DFT results

G0W0 with the Wannier-Mott model (from r²SCAN) gives Rb2Mg2AsP (P4mm) (remark: with the Wannier-Mott model standing in for that equation) a computed optical gap by G0W0 and the Bethe-Salpeter equation of 2.56 eV.

DFT (r2SCAN) gives Eu2H3S3Cl (Pm) a density of 3.82 g/cm³, an energy above competing phases of 56 meV/atom and a cohesive energy of 3.70 eV/atom.

DFT (r2SCAN) predicts that Li2Yb3MgSn3 (P-6m2) has a bulk modulus of 44 GPa.

hybrid DFT (HSE06) gives cubic zirconia (Fm-3m) a computed least direct gap of 5.43 eV, a density of 6.28 g/cm³ and an energy above competing phases of 58 meV/atom. In experiments on it, the density is 5.89 g/cm³ (cubic, single crystal, synthetic gem cubic zirconia). In experiments on ZrO2 (monoclinic, P21/c), the smallest direct gap is 5.3 eV (electron energy loss spectroscopy).

HSEsol gives KAgS (P6_3/mmc) a computed least direct gap of 1.29 eV, a density of 4.10 g/cm³ and an energy above competing phases of 10 meV/atom.

DFT (r2SCAN) gives Sr2FeOsO6 (I4/m) a net moment per magnetic atom with spins free to turn of 0.00 μB.

DFT (r2SCAN) predicts that Hf2VN3 (Immm) has a formation energy of -1.7 eV/atom.

DFT (r2SCAN) predicts that Ti3HgN (Pm-3m) has a computed band gap of 0.0 eV.

DFT (r2SCAN) gives MnSnF4 (I4_1md) a magnetic moment of 0.0 μB/atom.

DFT-PBEsol gives NaCu3S3 (P-6m2) a computed band gap of 0.0 eV.

DFT (r2SCAN) gives Th(SO4)(SeO3) (Pmn2_1) a computed band gap of 5.1 eV.

DFT-PBE predicts that VMoBC (Cmcm) has a volume of 10 Å³/atom.